crystal & symmetry & case & measured & theory & remark & result \\
\hline
Zn2SnHfO6 & R3 & - & - & GGA-PBEsol & doubtful: it includes the strain energy of another functional's geometry & formation energy per atom -2.2 eV/atom \\
O3-NaVS2 & R-3m & - & - & GGA-PBE & not the ground state & density of states within about 0.2 eV of the Fermi energy 1.037 states/eV per atom; avg. Fermi velocity vF 0.811 10⁵ m/s; spin polarisation near the Fermi level 99.88 %; largest on-site spin moment 1.783 μ_B \\
pyrite-type ruthenium(IV) sulfide & - & - & band gap 1.38 eV & r2SCAN meta-GGA & - & theoretical E_gap 0.8 eV \\
wurtzite gallium monophosphide & - & - & GaP (cubic, F-43m): formation enthalpy -102 kJ/mol & PET-MAD-S 1.6+D3(BJ) (machine-learned potential) & - & formation energy per atom -0.5 eV/atom \\
BiSe & Fm-3m & - & - & PBE+D3(BJ) & - & density of states within about 0.2 eV of the Fermi energy 0.728 states/eV per atom; avg. Fermi velocity vF 9.801 10⁵ m/s; total-energy difference E − E_P-3m1 141.6 meV per atom \\
Hf2Ti2VSi3 & Pm & -1.5% biaxial strain in the (010) plane & - & GGA-PBE & - & lattice parameter along the a axis 5.132 angstrom; unit-cell parameter b 3.765 angstrom; c-axis lattice parameter 6.759 angstrom; crystal density 7.478 g/cm3; ⟨dNN⟩ 2.545 angstrom; distance from hafnium to the closest atom in its first coordination shell 2.645 angstrom \\
Sn2Ge2SeSTe2 & Pm & - & - & rev-vdW-DF2 & - & distance from tin to the closest atom in its first coordination shell 2.651 angstrom; longest Sn bond length in the first coordination shell 2.948 angstrom \\
Ti3C2Si & P63/mmc & +1.6% biaxial strain in the (0001) plane & - & DFT-LDA & - & density of states within about 0.4 eV of the Fermi energy 0.296 states/eV per atom; strain energy per atom 7.777 meV per atom; average in-plane stress (tensile positive) 6.724 GPa \\
ScZnInO4 & R3m & +0.5% biaxial strain in the (0001) plane & - & GGA-PBEsol & - & theoretical E_gap 1.8 eV \\
MgSnN2 (magnesium tin nitride) & P3m1 & - & - & MACE-MPA-0 (machine-learned potential) & without LO-TO splitting & highest phonon wavenumber at q = 0 (without LO–TO splitting) 631 cm⁻¹ \\
Zr2PtNiSi4 & Pm & -2% biaxial strain in the (001) plane & - & GGA-PBE & - & longest Ni bond length in the first coordination shell 2.647 angstrom; ε⊥ (normal to the (001) plane) 2.376 % \\
Pb8S6SeTe & R-3m & -1.5% uniaxial strain along [0001], other dimensions held & - & GGA-PBE & - & ⟨dNN⟩ 3.017 angstrom; distance from sulfur to the closest atom in its first coordination shell 2.991 angstrom; longest S bond length in the first coordination shell 3.005 angstrom \\
GeSi13 & R3 & - & - & DFT-LDA & - & formation energy per atom 0.0 eV/atom \\
fcc cobalt metal & - & - & volume 11.13 Å³/atom (diffraction) & DFT-LDA & - & atomic volume 10 Å³/atom \\
CaCoO2 & P4/mmm & - & - & GGA-PBE & - & atomic volume 12 Å³/atom \\
Mn (elemental manganese) & Im-3m & at 6 GPa & Mn (phase not stated) at ambient pressure: band gap 0 eV (a metal, no gap) & GGA-PBEsol & - & theoretical E_gap 0.0 eV \\
Zn3S2Se & I-4m2 & - & - & GGA-PBEsol & - & lattice parameter along the a axis 3.854 angstrom; c-axis lattice parameter 16.34 angstrom; crystal density 4.642 g/cm3; ⟨dNN⟩ 2.346 angstrom \\
WTiSi2 & P-6m2 & - & - & DFT-LDA & - & density of states within about 0.2 eV of the Fermi energy 0.430 states/eV per atom; avg. Fermi velocity vF 4.672 10⁵ m/s; GH 89.65 GPa; Hill-averaged Young's modulus 232.2 GPa; elastic constant C11 245.2 GPa; elastic constant C12 129.4 GPa \\
Mg5Se2Te3 & C2/m & +3.38% shear strain between [100] and [010] & - & GW (G0W0@PBE) & - & theoretical E_gap 1.5 eV \\
FeCoNi6 & P4/mmm & - & - & SevenNet-l3i5 (machine-learned potential) & - & GH 84.89 GPa; Hill-averaged Young's modulus 223.4 GPa; elastic constant C11 270.1 GPa; elastic constant C12 166.7 GPa; elastic constant C13 171.3 GPa; elastic constant C33 259.6 GPa \\
TaWMo2P4 & Amm2 & -1% biaxial strain in the (001) plane & - & r2SCAN meta-GGA & - & atomic volume 15 Å³/atom \\
cubic aluminum monophosphide & - & - & smallest direct gap 3.6 eV (298 K) & PW91 & - & theoretical minimum direct energy gap 3.049 eV \\
BAsO4 (boron arsenate) & I-4 & on the lattice of BPO4 & - & DFT-LDA & - & theoretical E_gap 5.0 eV \\
4H-ZnSe & P63mc & +3.6% biaxial strain in the (0001) plane & unstrained ZnSe (F-43m): electronic permittivity 5.7; unstrained ZnSe (cubic, F-43m): refractive index 2.6 (single crystal, at 633 nm) & GGA-PBEsol & doubtful & mean high-frequency relative permittivity 7.602; directionally averaged long-wavelength refractive index 2.757 \\